{"compound": "IrCu2", "space_group": "P-3m1", "system": "-4.5% biaxial strain in the (0001) plane", "method": "DFT-PBE", "lattice constant a [Å]": 2.544, "lattice constant c [Å]": 6.608, "density [g/cm³]": 14.32, "mean distance to the nearest neighbour [Å]": 2.544, "longest distance from Cu to its first shell of neighbours [Å]": 2.696, "strain normal to the (0001) plane [%]": 3.518}
{"compound": "Ga3AlAs4", "space_group": "#156", "method": "DFT-r2SCAN", "lattice constant a [Å]": 3.999, "lattice constant c [Å]": 13.18, "density [g/cm³]": 4.877, "mean distance to the nearest neighbour [Å]": 2.453}
{"compound": "rhombohedral AgBiSe2", "space_group": "R-3m", "expt.": "a = 4.165, c = 19.793 Å (diffraction); AgBiSe2 (P-3m1): density = 7.95 g/cm³ (300 K, X-ray density)", "method": "DFT-PBE", "lattice constant a [Å]": 4.196, "lattice constant c [Å]": 19.84, "density [g/cm³]": 7.819, "mean distance to the nearest neighbour [Å]": 2.909, "shortest distance from Se to its first shell of neighbours [Å]": 2.884, "longest distance from Se to its first shell of neighbours [Å]": 2.983}
{"compound": "lacunar spinel Mo4GaS8", "space_group": "#216", "expt.": "a = 9.73 Å (single crystal, X-ray diffraction)", "method": "DFT-PBEsol", "lattice constant a [Å]": 9.678, "density [g/cm³]": 5.202, "mean distance to the nearest neighbour [Å]": 2.322}
{"compound": "Co3Pd2Ge2Si3", "space_group": "Cmmm", "method": "DFT-PBEsol", "lattice constant a [Å]": 3.795, "lattice constant b [Å]": 26.52, "lattice constant c [Å]": 2.624, "density [g/cm³]": 7.788, "mean distance to the nearest neighbour [Å]": 2.366, "shortest distance from Ge to its first shell of neighbours [Å]": 2.383}
{"compound": "rock-salt silver bromide", "space_group": "#225", "expt.": "a = 5.77 Å (fcc), density = 6.473 g/cm³ (rock-salt)", "method": "DFT-PBEsol", "lattice constant a [Å]": 5.683, "density [g/cm³]": 6.796, "mean distance to the nearest neighbour [Å]": 2.841}
{"compound": "CaZrFe4", "space_group": "#216", "method": "DFT-PBEsol", "lattice constant a [Å]": 7.003, "density [g/cm³]": 6.859, "mean distance to the nearest neighbour [Å]": 2.613}
{"compound": "MoGeSi", "space_group": "Cmcm", "system": "-2% biaxial strain in the (010) plane", "method": "DFT-PBE", "lattice constant a [Å]": 4.547, "lattice constant b [Å]": 8.151, "lattice constant c [Å]": 4.542, "density [g/cm³]": 7.759, "mean distance to the nearest neighbour [Å]": 2.614, "shortest distance from Mo to its first shell of neighbours [Å]": 2.613}
{"compound": "KH3F4", "space_group": "#167", "system": "uniaxial [1-100] strain of +4.5%", "expt.": "unstrained KH3F4 (R-3c): a = 7.458, c = 11.818 Å (diffraction)", "method": "DFT-PBE", "lattice constant a [Å]": 7.680, "lattice constant c [Å]": 12.48, "density [g/cm³]": 1.897, "mean distance to the nearest neighbour [Å]": 1.267, "shortest distance from K to its first shell of neighbours [Å]": 2.737, "longest distance from K to its first shell of neighbours [Å]": 2.818}
{"compound": "Ta3NbWMo3", "space_group": "#35", "method": "DFT-PBE", "lattice constant a [Å]": 3.234, "lattice constant b [Å]": 4.633, "lattice constant c [Å]": 18.01, "density [g/cm³]": 13.63, "mean distance to the nearest neighbour [Å]": 2.768, "shortest distance from Nb to its first shell of neighbours [Å]": 2.770}
{"compound": "GaAlSb2", "space_group": "#156", "system": "(11-20) biaxial strain, ε = -1.5%", "method": "DFT-PBE", "lattice constant a [Å]": 4.350, "lattice constant c [Å]": 7.114, "density [g/cm³]": 4.787, "mean distance to the nearest neighbour [Å]": 2.666, "shortest distance from Ga to its first shell of neighbours [Å]": 2.667, "longest distance from Ga to its first shell of neighbours [Å]": 2.683}
{"compound": "WMo3N4", "space_group": "#186", "system": "(0001) biaxial strain, ε = +1%", "method": "DFT-r2SCAN", "lattice constant a [Å]": 5.785, "lattice constant c [Å]": 5.630, "density [g/cm³]": 10.74, "mean distance to the nearest neighbour [Å]": 2.144, "shortest distance from Mo to its first shell of neighbours [Å]": 2.172, "longest distance from Mo to its first shell of neighbours [Å]": 2.230}
{"compound": "CoCuGeSi", "space_group": "#26", "method": "DFT-PBEsol", "lattice constant a [Å]": 3.409, "lattice constant b [Å]": 5.731, "lattice constant c [Å]": 5.292, "density [g/cm³]": 7.171, "mean distance to the nearest neighbour [Å]": 2.307, "shortest distance from Ge to its first shell of neighbours [Å]": 2.334}
{"compound": "SnCuO2", "system": "two-dimensional structure", "method": "DFT-PBE", "lattice constant a [Å]": 3.844, "mean distance to the nearest neighbour [Å]": 2.031, "height between the outermost atoms [Å]": 1.546}
{"compound": "lithium zirconium nitride (Li2ZrN2)", "space_group": "#164", "expt.": "a = 3.282, c = 5.46 Å", "method": "DFT-PBEsol", "lattice constant a [Å]": 3.260, "lattice constant c [Å]": 5.423, "density [g/cm³]": 4.428, "mean distance to the nearest neighbour [Å]": 2.106, "shortest distance from Li to its first shell of neighbours [Å]": 2.073, "longest distance from Li to its first shell of neighbours [Å]": 2.272}
{"compound": "BaPO3", "space_group": "#14", "system": "uniaxial [100] strain of +1.5%", "method": "DFT-PBEsol", "lattice constant a [Å]": 6.272, "lattice constant b [Å]": 6.762, "lattice constant c [Å]": 9.985, "density [g/cm³]": 4.086, "mean distance to the nearest neighbour [Å]": 1.773, "shortest distance from Ba to its first shell of neighbours [Å]": 2.697}
{"compound": "tetragonal rutile tin dioxide", "expt.": "a = 4.73, c = 3.18 Å (cassiterite), density = 6.85 g/cm³ (tetragonal, 298 K)", "method": "DFT-PBE", "lattice constant a [Å]": 4.832, "lattice constant c [Å]": 3.243, "density [g/cm³]": 6.611, "mean distance to the nearest neighbour [Å]": 2.092, "shortest distance from Sn to another atom [Å]": 2.092}
{"compound": "Y3Mn6NiC2", "space_group": "#194", "method": "DFT-PBE", "lattice constant a [Å]": 5.227, "lattice constant c [Å]": 14.23}
{"compound": "In3GaN4", "space_group": "P3m1", "system": "+1% biaxial strain in the (0001) plane", "method": "DFT-PBEsol", "lattice constant a [Å]": 3.482, "lattice constant c [Å]": 11.16, "density [g/cm³]": 6.660, "mean distance to the nearest neighbour [Å]": 2.081, "shortest distance from Ga to its first shell of neighbours [Å]": 1.931, "longest distance from Ga to its first shell of neighbours [Å]": 2.082}
{"compound": "CdGe2SiTe5", "space_group": "#156", "system": "(0001) biaxial strain, ε = -0.8%", "method": "rev-vdW-DF2", "lattice constant a [Å]": 4.101, "lattice constant c [Å]": 16.71, "density [g/cm³]": 6.303, "mean distance to the nearest neighbour [Å]": 2.877, "shortest distance from Si to its first shell of neighbours [Å]": 2.771, "longest distance from Si to its first shell of neighbours [Å]": 3.010}
{"compound": "NaAu3S2", "space_group": "#12", "method": "DFT-r2SCAN", "lattice constant a [Å]": 16.99, "lattice constant b [Å]": 4.408, "lattice constant c [Å]": 8.312, "density [g/cm³]": 8.050, "mean distance to the nearest neighbour [Å]": 2.413, "β of the conventional cell [°]": 116.0}
{"compound": "TaNbN2", "space_group": "#38", "system": "uniaxial [100] strain of -1%", "method": "DFT-r2SCAN", "lattice constant a [Å]": 5.556, "lattice constant b [Å]": 2.968, "lattice constant c [Å]": 15.41, "density [g/cm³]": 11.84, "mean distance to the nearest neighbour [Å]": 2.193, "shortest distance from N to its first shell of neighbours [Å]": 2.183}
{"compound": "Pt2GeSi", "space_group": "#26", "system": "uniaxial [010] strain of +1.5%", "method": "DFT (LDA)", "lattice constant a [Å]": 3.596, "lattice constant b [Å]": 12.10, "lattice constant c [Å]": 5.622, "density [g/cm³]": 13.33, "mean distance to the nearest neighbour [Å]": 2.432, "shortest distance from Si to its first shell of neighbours [Å]": 2.397}
{"compound": "manganese sulfide (MnS)", "space_group": "#166", "system": "(0001) biaxial strain, ε = -3.6%", "expt.": "unstrained MnS (Fm-3m): density = 4 g/cm³ (green form)", "method": "DFT-PBEsol", "lattice constant a [Å]": 3.450, "lattice constant c [Å]": 8.948, "density [g/cm³]": 4.698, "mean distance to the nearest neighbour [Å]": 2.488, "shortest distance from Mn to its first shell of neighbours [Å]": 2.488, "longest distance from Mn to its first shell of neighbours [Å]": 2.489}